First-principles data

Task: estimate the MACE-MPA-0 (machine-learned potential) result for RuSi2 (Fm-3m) (on the lattice of NiSi2).
Answer: elastic constant C11 186.6 GPa, elastic constant C12 269.0 GPa and elastic constant C44 0.42 GPa

Q: What does PBE0@PBE give for Ga3Al3NP5 (Cm, monoclinic) (uniaxially strained by +2% along [010])?
A: The calculated smallest direct gap is 1.318 eV.

Q: What does CHGNet 0.3.0 (machine-learned potential) give for LiIn (Pm-3m, cubic) (at the lattice parameters of LiPb)?
A: The elastic constant C11 is 2.04 GPa, the elastic constant C12 is 10.97 GPa and the elastic constant C44 is 3.54 GPa.

Task: estimate the PBE+D3(BJ) result for 2H-SnS2 (P-3m1) (-1.6% biaxial strain in the (0001) plane) (remark: without LO-TO splitting).
Answer: highest zone-center phonon 346 cm⁻¹
As measured, unstrained SnS2 (P-3m1) has a highest zone-centre phonon of 339 cm⁻¹ (single crystal, room-temperature far-infrared reflectivity).

Q: What does PBE give for β-cristobalite SiO2 (I-42d, tetragonal) (+1% biaxial strain parallel to (001), zero out-of-plane strain)?
A: The mean distance to the nearest neighbour is 1.626 Å, the shortest distance from Si to its first shell of neighbours is 1.626 Å and the longest distance from Si to its first shell of neighbours is 1.626 Å.

Q: What does rigid-ion Morse (force field) give for Sr2ZrTiO6 (I4/m, tetragonal) (-3% equibiaxial strain in (110))?
A: The energy relative to the unstrained cell is 25.75 meV/atom and the mean in-plane stress, positive in tension is -11.14 GPa.

Q: What does LDA give for B82 Ni2In (remark: doubtful)?
A: The density of states within about 0.2 eV of the Fermi level is 0.650 states/eV per atom.

Q: What does GFN1-xTB (tight binding) give for Ga4NPAs2 (P-42m, tetragonal) (Imm2 ordering, 100% unlike pairs)?
A: The energy relative to the Amm2 order is -9.695 meV/atom.

Q: What does PET-OMat-S (machine-learned potential) give for Ba2TiRuO6 (P4/mmm, tetragonal) (+1% equibiaxial strain in (100))?
A: The energy relative to the unstrained cell is 2.204 meV/atom and the mean in-plane stress, positive in tension is 2.679 GPa.

Task: estimate the PBE result for beta-FeB (Pnma) (+1.2% biaxial strain in the (100) plane).
Answer: lattice constant a 5.330 Å, lattice constant b 2.983 Å, lattice constant c 4.042 Å, density 6.888 g/cm³, mean distance to the nearest neighbour 1.975 Å and shortest distance from Fe to its first shell of neighbours 2.140 Å
Measurements on FeB (Pnma) find a = 5.501, b = 2.948, c = 4.06 Å (powder X-ray diffraction, on the paper's own axes). Measurements on unstrained FeB (Pnma) find a density of 6.75 g/cm³.

Task: estimate the PET-MAD-S 1.6 (machine-learned potential) result for Ru3Rh (Pm-3m, cubic) (+2% equibiaxial strain in (110)).
Answer: energy relative to the unstrained cell 18.31 meV/atom and mean in-plane stress, positive in tension 10.49 GPa

Q: What does PBEsol give for In4B4As3P5 (Pmm2, orthorhombic)?
A: The density of states within about 0.4 eV of the Fermi level is 0.109 states/eV per atom.